## Ag4 Au3 [Immm]
r²SCAN+SOC results
calculated VBM–CBM gap: 0.00 eV

## InGa3Al4P8 [R3m]
DFT (r2SCAN) results
C13: 42.57 GPa
C33: 175.6 GPa
C44: 44.15 GPa
VRH Poisson's ratio: 0.255
HV (empirical estimate): 7.622 GPa
longitudinal wave velocity of the polycrystalline aggregate: 6.764 km s⁻¹

## LiMgPdSn-type MnFeCoSi
vdW-DF-cx results
heat of formation: -0.42 eV atom⁻¹

## Y2Co2SiGe [Imma]
r²SCAN+rVV10 results
near-Fermi-level density of states (DOS, window half-width ≈ 0.4 eV): 0.764 states/eV per atom

## K1 Li1 Te1 [Pnma]
DFT-PBEsol results
frequency of the lowest Γ-point optical mode (negative values denote imaginary frequencies): 52.41 1/cm
average ε∞: 4.828
directionally averaged long-wavelength refractive index: 2.197

## Ba1 Lu4 O8 Pb1 [Amm2]
r²SCAN+rVV10 results
remark: doubtful: the cell and its end members may not have kept one structure
excess enthalpy over a mechanical mixture of Cmcm BaLu2O4 and Cmcm PbLu2O4: 0.273 meV atom⁻¹

## Ga2 La1 Ni2 Sc1 [C2/m]
DFT (r2SCAN) results
calculated VBM–CBM gap: 0.00 eV

## B6 Ga1 Mn2 [R-3m]
DFT (r2SCAN) results
near-Fermi-level density of states (DOS, window half-width ≈ 0.2 eV): 0.349 states/eV per atom
electron spin polarization in an energy window around EF: 20.49 %
maximum atom-resolved spin moment: 3.564 Bohr magnetons

## In2 La1 Rh1 [Cmcm]
DFT-PBEsol results
frequency of the lowest Γ-point optical mode (negative values denote imaginary frequencies): 71.97 1/cm

## Ag1 B1 Se1 Te1 [I2_12_12_1]
hybrid DFT (HSE06) results
average nearest-neighbor distance around Te (CN = 2): 2.292 angstrom

## TaP [I41md]
DFT (r2SCAN) results
cell parameter a: 3.322 angstrom
c: 11.41 angstrom
theoretical density: 11.18 g/cc
average nearest-neighbour interatomic distance: 2.525 angstrom
smallest first-neighbour distance of tantalum: 2.525 angstrom
largest Ta–ligand distance in the first coordination shell: 2.534 angstrom
experiment: a = 3.318, c = 11.339 Å (295 K, powder X-ray diffraction), density = 11.1 g/cm³

## Al1 Ru1 Y2 [P4/mmm]
revTPSS results
calculated VBM–CBM gap: 0.00 eV